Simulation summary

Crystal, Space group, System, Functional, Remark, Result, experiment
TaMoS3Te, P3m1, -, rev-vdW-DF2, -, ΔE_f -0.90 eV/atom, -
VCr2N3, R32, on the lattice of VW2N3, DFT (PBE), -, mean distance to the closest neighbouring atom 2.149 Å; average Cr-site bond length (6 nearest neighbors) 2.159 Å, -
Ti4S7Se, P3m1, -, r2SCAN+D3(BJ), -, DOS near E_F (about ±0.4 eV) 0.264 states/eV per atom, -
GaAlN2, P-4m2, -, PET-OMAD-S+D3(BJ) (machine-learned potential), -, volume per atom 10.7 Å^3/atom, -
Ba3TaHf2O9, P4/mmm, -, DFT-LDA, doubtful: it includes the strain energy of another functional's geometry, ΔE_f -3.69 eV/atom, -
NiCu2Hg, P4/mmm, -, r2SCAN meta-GGA, -, ΔE_f 0.13 eV/atom, -
lead metastannate, P4mm, -, DFT (PBE), -, calculated direct band gap 1.949 eV, "PbSnO3 (Fd-3m): band gap = 2.8 eV (powder, UV-vis diffuse reflectance)"
Sn2Ge5Si, Pm, "+4.5% uniaxial strain along [100], other dimensions held", GFN1-xTB (tight binding), -, elastic strain energy 15.24 meV/atom; uniaxial stress σ (positive in tension) 4.146 GPa, -
alpha-boron suboxide, -, -, PBEsol+D3(BJ), -, m_e* 0.34 m₀, -
AuInO2, R-3m, on the lattice of AgInO2, DFT (PBEsol), -, DOS near E_F (about ±0.2 eV) 0.187 states/eV per atom; average Fermi velocity 2.068 10⁵ m/s, -
ZnTiBr6, R-3, -, PET-OMat-S (machine-learned potential), -, volume per atom 27.6 Å^3/atom, -
FeMnSbO6, P42nm, -, PBE+U, -, cell length a 4.624 Å; c-axis length 9.173 Å, -
Ge5SSeTe3, Cm, +1% uniaxial strain along [010], HSEsol, -, calculated bandgap energy 0.88 eV, -
Bi8Se3P, P3m1, -, r2SCAN+D3(BJ), -, volume per atom 29.8 Å^3/atom, -
Mn6GeSi, P4/mmm, -, DFT (PBE), not the ground state, volume per atom 11.8 Å^3/atom, -
AlCNi3, Pm-3m, "+4.5% uniaxial strain along [110], other dimensions held", PET-OMAD-S (machine-learned potential), -, elastic strain energy 18.46 meV/atom; uniaxial stress σ (positive in tension) 11.91 GPa, -
SiGe, P3m1, +1% uniaxial strain along [0001], DFT (PBEsol), -, elastic strain energy 1.058 meV/atom; uniaxial stress σ (positive in tension) 1.577 GPa, -
Cs2CdPbBr6, Fm-3m, "+2% biaxial strain in the (001) plane, other dimensions held", HSE06 hybrid DFT, -, calculated bandgap energy 2.62 eV, -
MoAg, Cmmm, +2% uniaxial strain along [001], LAK, -, volume per atom 17.5 Å^3/atom, -
RuAg, Cmmm, on the lattice of CoAg, DFT (PBE), -, DOS near E_F (about ±0.2 eV) 1.373 states/eV per atom; average Fermi velocity 3.474 10⁵ m/s, -
AgBi3, Cmmm, -, r2SCAN meta-GGA, -, DOS near E_F (about ±0.2 eV) 0.523 states/eV per atom; average Fermi velocity 8.297 10⁵ m/s, -
Cd2SSe, P-4m2, -1% uniaxial strain along [100], PBEsol+D3, -, volume per atom 26.0 Å^3/atom, -
HfMoZr2Te8, -, two-dimensional crystal, AM05, -, degree of spin polarisation around E_F 21.95 %; highest spin magnetic moment among all atomic sites 0.587 μ_B, -
Co3PtSi4, R3, -, DFT (PBE), -, volume per atom 11.8 Å^3/atom, -
SnSi11, C222, "+1.5% biaxial strain in the (001) plane, other dimensions held", DFT (PBEsol), -, calculated bandgap energy 0.00 eV, -
VSn2S5Se, P3m1, -, DFT-LDA, -, DOS near E_F (about ±0.2 eV) 0.251 states/eV per atom; degree of spin polarisation around E_F 89.01 %; highest spin magnetic moment among all atomic sites 1.078 μ_B, -
β-tellurium trioxide, -, -, PBE+D3(BJ), without LO-TO splitting, top zone-centre optical mode 650 1/cm, -
CuPt-ordered Ga2PAs, R3m, +2% biaxial strain in the (0001) plane, PBE0@PBE, -, calculated direct band gap 2.053 eV, "GaP0.5As0.5 (alloy, F-43m): smallest direct gap = 2.04 eV (polycrystal, 1e+17 carriers per cm³, 300 K, electroreflectance)"
GeCr2SiTe6, R3, -, r2SCAN+rVV10, -, ΔE_f -0.31 eV/atom, -
manganese titanate-I, -, -1.5% biaxial strain in the (0001) plane, r2SCAN meta-GGA, -, cell length a 5.046 Å; c-axis length 14.42 Å; ρ_calc 4.726 g/cm3; mean distance to the closest neighbouring atom 1.916 Å; smallest first-neighbour distance of oxygen 1.876 Å; maximum distance from O to its first-shell neighbors 2.229 Å, "unstrained MnTiO3 (R-3): density = 4.55 g/cm³; unstrained MnTiO3 (ilmenite, R-3): a = 5.138 Å (298 K)"
WMoO6, P21, +2.25% shear strain between [100] and [010], optB88-vdW, -, calculated bandgap energy 1.29 eV, -
BaCaZr2O6, Fm-3m, -, PBE0@PBE, -, calculated bandgap energy 5.84 eV, -